DFT results

orthorhombic Rb4Ge(P2Se6)2 (Pca21)
functional: rVV10
formation energy per atom: -0.52 eV per atom

GdCd4O(BO3)3 (Cm)
functional: B3LYP
site-resolved spin magnetic moment of Gd: 6.85 μ_B

Lu2O3 (Ia-3)
functional: revPBE+D3
orientation-averaged shear modulus G: 68.1 GPa
orientation-averaged Young's modulus: 178 GPa
aggregate Poisson's ratio: 0.303
elastic stiffness coefficient c11: 228 GPa
elastic stiffness coefficient c12: 112 GPa
elastic stiffness coefficient c13: 112 GPa
lab value: shear modulus 69.31 GPa (Mn2O3 type, polycrystal, 293 K, 96% dense, resonance), Young's modulus 178 GPa (ceramic), Poisson's ratio 0.287 (Mn2O3 type, polycrystal, 293 K, 96% dense, resonance)

BaSn5 (P6/mmm)
functional: MS2
length of lattice vector a: 5.422 Å
lattice parameter c: 7.098 Å
lab value: a = 5.368, c = 7.097 Å (hexagonal, AlB2-derived variant, 300 K, powder x-ray diffraction with Si internal standard)